| Compound | Space group | Case | Functional | Remark | Result | experiment |
|---|---|---|---|---|---|---|
| monoclinic SrCa3Zn2N2As2 | Pm, monoclinic | - | HSE06 | - | onset of strong absorption (10 per μm) 2.955 eV; reflectance at 589 nm 24.38 %; refractive index at 589 nm 2.950; extinction coefficient at 589 nm 0.029; refractive index at 193 nm 1.705; extinction coefficient at 193 nm 1.667 | - |
| orthorhombic FeMn | Pmma, orthorhombic | - | PBEsol | - | density of states within about 0.2 eV of the Fermi level 1.189 states/eV per atom; mean Fermi velocity 2.966 10⁵ m/s | - |
| Sc2CdGeO5 | P3m1 | on the lattice of Sc2ZnGeO5 | revTPSS | - | computed band gap 1.43 eV | - |
| orthorhombic BaCa2Sn | Cmcm, orthorhombic | - | MACE-MPA-0 (machine-learned potential) | doubtful: it relaxed to a cell whose proportions differ from the given one's by over 8% | volume 40.0 Å³/atom | - |
| NdScOS2 | P4/nmm | - | MACE-MPA-0 (machine-learned potential) | - | shear modulus (Hill average) 40.17 GPa; Young's modulus (Hill average) 103.1 GPa; elastic constant C11 145.2 GPa; elastic constant C12 47.89 GPa; elastic constant C13 46.74 GPa; elastic constant C33 142.9 GPa | - |
| tetragonal Y2CrAlO6 | P4/mmm, tetragonal | - | r2SCAN | not the ground state | elastic Debye temperature 729.6 K | - |
| monoclinic Ca4Ni4Ga | C2/m, monoclinic | - | r²SCAN+rVV10 | - | density of states within about 0.2 eV of the Fermi level 0.507 states/eV per atom | - |
| monoclinic HfS3 | P2_1/m, monoclinic | - | PET-OMAD-S+D3(BJ) (machine-learned potential) | - | volume 18.8 Å³/atom | - |
| monoclinic Ti5W3C2N2 | C2, monoclinic | - | r2SCAN | - | volume 12.6 Å³/atom | - |
| ZrPt2In | P42/mmc | - | PET-OMAD-S (machine-learned potential) | - | bulk modulus 141 GPa | - |
| BaCaHgP2 | P1 | P1 order with 64% unlike pairs | PET-MAD-S 1.6+D3(BJ) (machine-learned potential) | - | energy of formation -0.98 eV/atom | - |
| Zr6AlSi | P-6m2 | - | PET-OMAD-S (machine-learned potential) | - | energy of formation -0.36 eV/atom | - |
| trigonal MnFe2Co4Pt2 | P3m1, trigonal | +2% equibiaxial strain in (0001), other strain components zero | MACE-MPA-0 (machine-learned potential) | - | energy relative to the unstrained cell 12.00 meV/atom; mean in-plane stress, positive in tension 7.216 GPa | - |
| orthorhombic Lu2ZnNi2 | Immm, orthorhombic | uniaxially strained by -1.5% along [100] | HISS | - | computed band gap 0.00 eV | - |
| monoclinic C2H3AuClN | P2_1/m, monoclinic | at 2 GPa | HSE06+D3(BJ) | - | lowest optical phonon at the zone centre (negative if imaginary) 29.70 cm⁻¹ | - |
| W2Ru5Ni | Amm2 | - | r2SCAN | - | shear modulus (Hill average) 167.0 GPa; Young's modulus (Hill average) 427.6 GPa; Poisson's ratio (Hill average) 0.280; longitudinal speed of sound in a polycrystal 6.216 km/s; transverse speed of sound in a polycrystal 3.437 km/s; elastic Debye temperature 476.7 K | - |
| PdAg2Sn4 | C2/m | - | HSE06 | without LO-TO splitting | top optical phonon 185 cm-1 | - |
| rhombohedral ordered CuS0.5Te0.5 | R3m, rhombohedral | - | vdW-DF | - | density of states within about 0.4 eV of the Fermi level 0.747 states/eV per atom | - |
| tetragonal IrRh6In | P4/mmm, tetragonal | - | PBEsol | - | density of states within about 0.2 eV of the Fermi level 0.883 states/eV per atom | - |
| triclinic C14H14N4O4 | P-1, triclinic | at 0.5 GPa | r²SCAN+D3(BJ) | - | volume 8.8 Å³/atom | C14H14N4O4 (P-1) at ambient pressure: volume = 9.93 Å³/atom (298 K, diffraction) |
| tetragonal NbVN | P4/nmm, tetragonal | - | PBEsol | doubtful | elastic constant C11 503.8 GPa | - |
| Pt6AgAu | P4/mmm | -3% biaxial strain in the (001) plane | PET-OMat-S (machine-learned potential) | - | volume 15.8 Å³/atom | - |
| hexagonal Mn4GeC2As | P-6m2, hexagonal | - | LDA | - | net moment 0.65 μB/atom | - |
| trigonal SbS | P-3m1, trigonal | biaxially strained by +1% in the (0001) plane | r²SCAN+D4 | - | volume 26.0 Å³/atom | - |
| monoclinic MgHg2S3 | Cc, monoclinic | - | r2SCAN | - | median energy of the optical transitions 5.030 eV | - |
| CV2 | P-3m1 | - | LAK | - | density of states within about 0.2 eV of the Fermi level 0.403 states/eV per atom; mean Fermi velocity 2.529 10⁵ m/s | - |
| PbSrPBr | R3m | +1.5% uniaxial strain along [1-100] | mBEEF | - | hole mass (harmonic mean over directions) 0.963 m_e | - |
| tetragonal ZrNi2As2 | I4/mmm, tetragonal | using the ZrNi2P2 cell parameters | PBEsol+DMFT | - | largest lasting moment of a d shell in the paramagnet 0.030 μB; largest instantaneous moment of a d shell 0.923 μB; mass enhancement of the quasiparticles 1.063 | - |
| FrKNaP | P-3m1 | - | PBEsol | - | bulk modulus 7 GPa | - |
| C6H4FNO2 | P-1 | at 1.5 GPa | r²SCAN+D3(BJ)-ATM | - | hole mass (harmonic mean over directions) 3.655 m_e | - |
| trigonal Ge2CuS3 | P-3m1, trigonal | - | HSE06 | - | density of states within about 0.2 eV of the Fermi level 0.311 states/eV per atom | - |
| orthorhombic Y2AuCu | Pmc2_1, orthorhombic | using the La2AuCu cell parameters | HSE06 | - | computed band gap 0.00 eV | - |